DFT results

1. As$_{8}$Cs$_{8}$KYZr$_{3}$ (No. 5): DFT-r2SCAN atomic volume 40.1 Å3/atom
2. LaZnPO (R-3m): DFT-HSE06 atomic volume 18.5 Å3/atom
3. InS9 (P-3): DFT-HSE06 atomic volume 30.2 Å3/atom
4. KO$_{9}$Si$_{2}$V$_{3}$ (No. 194): r²SCAN+U atomic volume 12.7 Å3/atom
5. MgZr2H6 (R-3m): DFT-PBEsol atomic volume 8.8 Å3/atom
6. PtTe$_{4}$ (No. 12): r²SCAN+rVV10 atomic volume 26.6 Å3/atom
7. Ti4RuOs3 (Im-3m): DFT-r2SCAN atomic volume 14.6 Å3/atom
8. Hf$_{3}$S$_{5}$Te (No. 157): r²SCAN+rVV10 atomic volume 24.4 Å3/atom
9. F$_{6}$Na$_{3}$Tl (No. 146): r²SCAN+rVV10 atomic volume 13.9 Å3/atom
10. Co$_{8}$Fe$_{4}$GaMn$_{3}$ (No. 221): DFT-r2SCAN atomic volume 11.5 Å3/atom
11. C49 HfSi2 (Cmcm): DFT-r2SCAN atomic volume 16.2 Å3/atom; vs experiment: volume 16.23 Å³/atom (diffraction)
12. As$_{3}$CsHf$_{2}$Te$_{6}$Zr$_{4}$ (No. 12): DFT-r2SCAN atomic volume 32.4 Å3/atom